First-principles data

h-BN (P63/mmc), starting from the P63/mmc structure by GW (G0W0@LDA) -> calculated smallest direct gap 4.990 eV [measured: BN (hexagonal (h-BN), P63/mmc): smallest direct gap = 6.45 eV (film, doped, 300 K, photocurrent excitation spectroscopy)]
VCoNiSi3 (R3m), +3.6% [0001] uniaxial strain, lateral dimensions fixed by BLYP -> density of states within about 0.4 eV of the Fermi level 0.579 states/eV per atom
IrCo3Si4 (R3) by MACE-MPA-0 (machine-learned potential) -> bulk modulus 252 GPa
loellingite FeAs2 by LDA -> bulk modulus 169 GPa
Al4TeSe2S (Cm) by revPBE -> density of states within about 0.2 eV of the Fermi level 0.046 states/eV per atom
1T-TiSe2 (P-3m1), +1% biaxial strain in the (0001) plane, other dimensions held by PBE+D3(BJ) (remark: without LO-TO splitting) -> top optical phonon 305 cm⁻¹
Ti4O5 (I4/m) by rSCAN -> density of states within about 0.2 eV of the Fermi level 0.435 states/eV per atom
ordered K0.5Na0.5Co2Se2 (C2/m), -1.5% (001) biaxial strain by PBE -> lattice constant a 13.23 Å, lattice constant b 3.806 Å, lattice constant c 7.769 Å, density 5.407 g/cm³, mean distance to the nearest neighbour 2.514 Å, shortest distance from Co to its first shell of neighbours 2.330 Å